Computed values

Within HSE06, NiCo10Fe in Pmm2, orthorhombic (at 10 GPa) is found to have a density of states within about 0.4 eV of the Fermi level of 0.349 states/eV per atom, a spin polarisation near the Fermi level of -41.24 % and a largest spin moment on one atom of 3.184 μB. Within PBEsol+DMFT, IrMoTaMn in P-43m, cubic is found to have a largest lasting moment of a d shell in the paramagnet of 2.928 μB and a largest instantaneous moment of a d shell of 3.265 μB. Within rSCAN, orthorhombic MoB (+1% biaxial strain in the (100) plane) is found to have a density of states within about 0.2 eV of the Fermi level of 0.439 states/eV per atom and a mean Fermi velocity of 5.873 10⁵ m/s. In2V3Ta3 in I4mm, tetragonal was studied in SOGGA, where its density of states within about 0.2 eV of the Fermi level equals 0.669 states/eV per atom. Within MACE-MPA-0 (machine-learned potential), VCuRb2Cl6 in P-3m1, trigonal is found to have an elastic constant C11 of 19.67 GPa, an elastic constant C12 of 18.02 GPa, an elastic constant C13 of 4.98 GPa, an elastic constant C33 of 35.57 GPa and an elastic constant C44 of -0.90 GPa. Within HSE06, Pd3Y2Zn in P4/mmm, tetragonal (on the lattice of MgY2Pd3) is found to have a theoretical band gap of 0.00 eV. HfAg3NaS4 in P-43m, cubic was studied in PBEsol (remark: without LO-TO splitting), where its highest zone-center phonon frequency equals 374 cm-1. CoRu4WMo2 in C2/m, monoclinic (at 5 GPa) was studied in PBEsol, where its volume equals 13.5 Å³/atom. MnCuO2 in P-1, triclinic (+2% biaxial strain in the (001) plane, other dimensions held) was studied in r2SCAN, where its mean electron effective mass equals 1.07 m_e. CoPt3 in I4/mmm was studied in LDA, where its net magnetic moment equals 0.63 μB/atom. Experimentally, Co0.25Pt0.75 (Pm-3m) has a saturation moment per atom of 0.61 μB. Within r2SCAN, FeCaCl5 in C2/c, monoclinic (remark: not the ground state) is found to have a formation energy of -1.71 eV/atom. Within r2SCAN, ordered Mg0.2Cd0.4Zn0.4O in P1, triclinic (P1 order) is found to have a mean electron effective mass of 0.18 m_e. NiCoLa2C in P4/mmm, tetragonal was studied in HSE06, where its volume equals 19.6 Å³/atom. NiCo4Fe4Mn in P4mm, tetragonal was studied in vdW-DF2, where its density of states within about 0.2 eV of the Fermi level equals 1.188 states/eV per atom, its spin polarisation near the Fermi level equals -8.60 % and its largest spin moment on one atom equals 2.439 μB. Within r2SCAN, FeLiP in P4/nmm, tetragonal (at 1.5 GPa) is found to have a density of states within about 0.2 eV of the Fermi level of 0.480 states/eV per atom. Within BEEF-vdW, C17H15NO4 in P1 (remark: doubtful: the cell isn't fully relaxed) is found to have a volume of 10.4 Å³/atom. In experiments on it, the volume is 10.02 Å³/atom (293 K, diffraction). Ag4Ni2PtCo in I4mm, tetragonal was studied in LDA, where its density of states within about 0.2 eV of the Fermi level equals 1.351 states/eV per atom, its spin polarisation near the Fermi level equals -66.50 % and its largest spin moment on one atom equals 1.733 μB. NiCo5 in Cmmm, orthorhombic (+0.8% uniaxial strain along [100]) was studied in r2SCAN+rVV10, where its volume equals 10.7 Å³/atom. Within rVV10, ordered GaTeCl0.5Br0.5 in P-1, triclinic (P-1 order with 100% unlike pairs) is found to have an energy relative to the Cm order of -0.368 meV/atom. Al3CuIr4 in Pmmm, orthorhombic was studied in PBEsol (remark: without LO-TO splitting), where its highest zone-center phonon frequency equals 369 cm-1. Sn4Pd2Sc3 in P-6, hexagonal was studied in PET-OMAD-S (machine-learned potential), where its lowest optical phonon at the zone centre (negative if imaginary) equals 59.92 cm⁻¹. Within rVV10, C7H11NO4 in P2_1, monoclinic (at 2 GPa) is found to have a volume of 7.3 Å³/atom. Measurements on C7H11NO4 (P21) at ambient pressure find a volume of 8.09 Å³/atom (100 K, diffraction). Within HSE06, Co7Rh5 in P3m1, trigonal is found to have a theoretical band gap of 0.00 eV. Within PBEsol, SnMg2S4 in Fd-3m, cubic is found to have a formation energy of -0.98 eV/atom.